Simulation summary

formula, space group, case, theory, remark, result, observed
Heusler MnPt2Al, Fm-3m, on the lattice of MnAu2Al, PBE, -, net magnetization 1.08 Bohr magnetons per atom, -
B2 NiGa, -, "biaxial ε∥ = -1%, (110) plane", revTPSS, -, mean atomic volume 11.6 Å^3/atom, unstrained NiGa (Pm-3m): volume = 12.09 Å³/atom (diffraction)
Se, "P3121, #152", -, PBE, doubtful: it relaxed to a cell whose proportions differ from the given one's by over 8%, direction-averaged hole mass mh (harmonic mean) 0.464 m0; modulus of rigidity (Hill average) 6.40 GPa; VRH Young's modulus 15.68 GPa; elastic stiffness constant C11 7.60 GPa; elastic stiffness constant C12 2.52 GPa, "hole mass = 1.4 m_e (trigonal, density-of-states), shear modulus = 6.6 GPa (trigonal gray, polycrystal), Young's modulus = 24 GPa, C11 = 18.6 GPa (trigonal, single crystal, 298 K), C12 = 6.6 GPa (single crystal)"
WMoS4, -, "free-standing 2D crystal, +3% in-plane uniaxial strain perpendicular to the shortest lattice vector, other dimensions fixed", PBEsol, -, lowest zone-centre optic mode frequency (negative when imaginary) 137.2 cm⁻¹, -
Cs2AgInBr3Cl3, "Fmm2, #42", -, r²SCAN, -, calculated E_gap 1.10 eV, -
Ga6PNAs4, "Pmm2, #25", -, PET-OMat-S (machine-learned potential), -, mean atomic volume 20.9 Å^3/atom, -
LiHgP, "F-43m, #216", "biaxial ε∥ = +2%, (111) plane", PBE, without LO-TO splitting, highest phonon wavenumber at q = 0 (without LO–TO splitting) 243 cm⁻¹, -
GeSi3, Pmn21, +1.5% biaxial strain in the (010) plane, Tersoff (force field), -, mean atomic volume 21.1 Å^3/atom, -
Ni3SO6, "R3, #146", -, MACE-MPA-0 (machine-learned potential), not the ground state, lowest zone-centre optic mode frequency (negative when imaginary) 178.6 cm⁻¹, -
Zn2SSe, "P-4m2, #115", -, LAK, -, mean atomic volume 22.0 Å^3/atom, -
InGaZnO4, "R3m, #160", uniaxially strained by -1.5% along [1-100], PBE, -, "elastic strain energy 1.342 meV/atom; uniaxial stress (+ tensile, − compressive) -2.223 GPa", -
anatase (TiO2), -, "biaxial ε∥ = -3%, (001) plane", PBE, -, calculated lowest direct band-gap energy E_dir 2.679 eV, "unstrained TiO2 (anatase, I41/amd): smallest direct gap = 3.5 eV"